DFT results

compound  symmetry  case  theory  calculated band gap [eV]  observed
CdZn<sub>5</sub>O<sub>6</sub>  Cm, monoclinic  ε = +1.6% along [001], all other strain components zero  PBEsol  0.35  -
SnSi<sub>4</sub>Ge<sub>5</sub>  Cm, monoclinic  +2.4% [001] uniaxial strain  GFN1-xTB (tight binding)  0.26  -
cubic PZO  -  -  HSEsol  3.38  -
cubic HfO2  Fm-3m  -  r²SCAN  4.36  HfO2 (P21/c): band gap 5.9 eV
w-BN  P63mc  +3% uniaxial strain along [11-20]  HSE06@PBE  6.57  unstrained BN (phase not stated): band gap 6.4 eV (300 K, indirect)
In<sub>6</sub>CS  P-6m2, hexagonal  -  SCAN  0.00  -
Rb<sub>6</sub>BiAs  P4/mmm, tetragonal  6 GPa  PBE  0.89  -
Ga<sub>3</sub>N<sub>2</sub>Sb  P3m1, trigonal  +1.5% equibiaxial strain in (0001)  rev-vdW-DF2  0.00  -
InGaAl2Sb4  Pmm2, no. 25  at 4 GPa  HSE06@PBE  1.23  -
chalcopyrite cadmium germanium phosphide  I-42d, tetragonal  -  HSE06@PBE  1.55  band gap 1.8 eV (0 K)
YSc<sub>2</sub>N<sub>3</sub>  C2/m, monoclinic  +0.75% [010] uniaxial strain  PBE  0.00  -
In<sub>5</sub>P<sub>2</sub>As<sub>2</sub>Sb  R3m, rhombohedral  -  PBE  0.00  -
ScIrSi<sub>3</sub>  I4mm, tetragonal  lattice parameters set to LaIrSi<sub>3</sub> values  LAK  0.00  -
SnGe<sub>3</sub>O<sub>8</sub>  C2/m, monoclinic  -0.5% [001] uniaxial strain  HSE06@PBE  3.42  -
ScSn<sub>3</sub>Si<sub>4</sub>  Pm-3m, cubic  -1.5% equibiaxial strain in (001)  PBE  0.00  -
GeC<sub>3</sub>  P-4m2, tetragonal  -  GFN1-xTB (tight binding)  3.23  -
ScAlN<sub>2</sub>  P4/mmm, tetragonal  -  r²SCAN  1.13  -
Sc<sub>2</sub>Al<sub>3</sub>BN<sub>6</sub>  P3m1, trigonal  lattice parameters set to Ga<sub>2</sub>Al<sub>3</sub>BN<sub>6</sub> values  LAK  2.65  -
θ-tantalum nitride  -  +1% equibiaxial strain in (0001)  PBE+SOC  0.00  unstrained TaN (ε, hexagonal, P-62m): band gap 0 eV (a metal, no gap)
WMoSe<sub>2</sub>Te<sub>2</sub>  Pm, monoclinic  ε = +2% along [100], all other strain components zero  TPSS  0.00  -
Pb<sub>3</sub>ZnSSe<sub>3</sub>  R3m, rhombohedral  -  PBEsol0  2.15  -
PtNiGeSi  Pmn2<sub>1</sub>, orthorhombic  shear strain of +2.25% between the [100] and [010] directions  LDA  0.00  -
SiGeS4  P21  -  HSE06@PBE  2.88  -
HfCo<sub>3</sub>C<sub>2</sub>  P6/mmm, hexagonal  lattice parameters set to HfCo<sub>3</sub>B<sub>2</sub> values  revPBE  0.00  -
NaBaZrBiO<sub>6</sub>  F-43m, cubic  +1% equibiaxial strain in (001)  HSE06@PBE  2.96  -
galena (PbS)  Fm-3m  -  GW (G₀W₀@LDA)  0.92  band gap 0.41 eV (cubic, 298 K)
CdSnSb<sub>2</sub>  P3m1, trigonal  +2% [0001] uniaxial strain  PBEsol  0.00  -
CuAu-ordered Ga<sub>2</sub>PAs  -  (001) biaxial strain, ε<sub>∥</sub> = -3%, ε<sub>⊥</sub> = 0  GW (G₀W₀@LDA)  1.49  unstrained Ga2PAs (alloy, F-43m): band gap 2.0 eV (300 K)
iridium monosilicide  P2<sub>1</sub>3, cubic  -  PBEsol  0.00  -
KLaSn<sub>2</sub>Te<sub>6</sub>  P4/mmm, tetragonal  -  PW91  0.00  -
Ge3N4  P31c  -  HSE06@PBE  3.72  -
In<sub>2</sub>ZrN<sub>2</sub>S<sub>2</sub>  P-6m2, hexagonal  -  HSE06  0.00  -